DFT results

lithium calcium magnesium bromide (Li$_2$CaMgBr$_6$) in R3
functional: HSE06 hybrid DFT
lattice constant a: 6.906 Å
lattice constant c: 19.05 Å
density: 3.531 g/cm³
mean distance to the nearest neighbour: 2.690 Å
mean distance from Li to its 6 nearest neighbours: 2.774 Å

sodium strontium cobalt oxide (Na$_2$SrCoO$_4$) in I-4
functional: r2SCAN meta-GGA
lattice constant a: 5.676 Å
lattice constant c: 6.580 Å
density: 4.019 g/cm³
mean distance to the nearest neighbour: 2.009 Å
shortest distance between two atoms: 1.774 Å

reidite (ZrSiO$_4$) in I4$_1$/a, lithium on the zirconium site, 1 in every 8 substituted
functional: r2SCAN meta-GGA
lattice constant a: 4.735 Å
lattice constant c: 10.62 Å
mean distance from the doped site to its 8 nearest neighbours: 2.288 Å
change in volume per atom: 0.666 %

SrCuO2 in Cmcm
functional: DFT (PBEsol)
lattice constant a: 3.578 Å
lattice constant b: 16.00 Å
lattice constant c: 3.917 Å
observed: a = 3.574, b = 16.332, c = 3.911 Å (orthorhombic, zigzag Cu-O chains, powder X-ray diffraction, on the paper's own axes)